Simulation summary

In2CTe [R3m], (11-20) surface, 7.9 Å film by PBEsol → conduction band minimum below the vacuum level 4.19 eV
cubic diamond (C), (111) surface, 6.2 Å thick hydrogen-passivated film by r2SCAN → conduction band minimum below the vacuum level 0.56 eV
rock-salt ClCs (001), 10.4 Å thin film by r²SCAN+D3(BJ) → conduction band minimum below the vacuum level 0.66 eV
CdLi₄P₂ (112̄0) [R3̄m], 4.4 Å thin film by PBE+D3(BJ) → conduction band minimum below the vacuum level 2.43 eV
gray tin (Sn), (111) surface, 11.5 Å thick hydrogen-passivated film by AM05 → conduction band minimum below the vacuum level 4.43 eV
Br₄CaCd [P2/m], two-dimensional crystal, 3-layer by LDA → conduction band minimum below the vacuum level 4.56 eV
AlP, (110) film, about 10 Å thick, with As for the outermost P by PBEsol → conduction band minimum below the vacuum level 4.73 eV
BrCaH [P4/nmm], two-dimensional crystal, 3-layer by r²SCAN+D4 → conduction band minimum below the vacuum level 2.55 eV
NbScSi₂ (100) [Pmn2₁], 3.7 Å thin film by LDA → conduction band minimum below the vacuum level 4.03 eV
C₃GeSn₄ (112̄0) [P3m1], 9.4 Å thin film by r2SCAN → conduction band minimum below the vacuum level 4.49 eV
GeMgO₃ (100) [C2/m], 6.2 Å thin film by PBEsol → conduction band minimum below the vacuum level 4.38 eV
ordered AlSe₀.₅S₀.₅ [R3m], two-dimensional crystal, 2-layer by HSE06@PBE (remark: doubtful) → conduction band minimum below the vacuum level 3.92 eV
Tl3AsSe3 [R3m], (11-20) surface, 9.8 Å film by WC → conduction band minimum below the vacuum level 3.50 eV
InB2N3, neutral N vacancy in a sheet, 24-atom cell by LDA (remark: doubtful) → conduction band minimum below the vacuum level 3.73 eV
SSeSn₃Te (112̄0) [P3m1], 4.2 Å thin film by HSE06 → conduction band minimum below the vacuum level 3.44 eV
β-Ge₃N₄ (0001), 7.8 Å thin film by HSE06@PBE → conduction band minimum below the vacuum level 4.93 eV
wurtzite GaAs [P63mc], (10-10) surface, 14.1 Å film by PBE+D3 → conduction band minimum below the vacuum level 4.24 eV [measured: GaAs (cubic, F-43m): electron affinity 4.07 eV]
SnTiO4 [I41md], (110) surface, 4.7 Å film by rVV10 → conduction band minimum below the vacuum level 5.76 eV
PdSi₂Ti (010) [Pmc2₁], 4.8 Å thin film by PBEsol → conduction band minimum below the vacuum level 4.57 eV
Cs2AuCuO2 [C2/m], (010) surface, 5.8 Å film by PBEsol+U → conduction band minimum below the vacuum level 0.55 eV
AsGa₃P₂ (100) [Cmc2₁], 17.5 Å thin film by vdW-DF-cx → conduction band minimum below the vacuum level 3.73 eV
PtSSe₂SnTe, neutral tin-on-tellurium antisite defect in a sheet, cell size N_atoms = 36 by HSE06 (remark: doubtful) → conduction band minimum below the vacuum level 4.19 eV
B₄N₃P (010) [Cm], 5.4 Å thin film by MS2 → conduction band minimum below the vacuum level 2.83 eV
ordered RbBr₀.₅I₀.₅ (110) [P4/mmm], 14.2 Å thin film by PBEsol → conduction band minimum below the vacuum level 1.73 eV
ZnInAlO4 [R3m], (11-20) surface, 4.9 Å film by HSE06 → conduction band minimum below the vacuum level 3.93 eV
CuI [P3m1], sheet, 3 layers by HSE06 → conduction band minimum below the vacuum level 2.49 eV [measured: CuI (F-43m): electron affinity 3 eV]
TiPtSi [F-43m], (110) surface, 10.4 Å film by optB88-vdW → conduction band minimum below the vacuum level 3.89 eV
HInO₂ (100) [Pmn2₁], 8.2 Å thin film by AM05 → conduction band minimum below the vacuum level 4.60 eV
BN [P6̄m2], two-dimensional crystal, 2-layer by rev-vdW-DF2 (remark: doubtful) → conduction band minimum below the vacuum level 1.66 eV [measured: BN (cubic, F-43m): electron affinity -0.3 eV]
O₂Si (110) [C222₁], 8.8 Å thin film by PBE → conduction band minimum below the vacuum level 4.49 eV [measured: O2Si (phase not stated): electron affinity 0.9 eV]
3C-GaP (110), 9.6 Å thin film by MS2 → conduction band minimum below the vacuum level 4.43 eV [measured: electron affinity 3.74 eV ((110) face, photoemission ionisation energy less the band gap)]
ordered Hf₀.₂₅Zr₀.₂₅Ti₀.₅O₂ (100) [I4̄m2], 6.8 Å thin film by PBEsol → conduction band minimum below the vacuum level 4.06 eV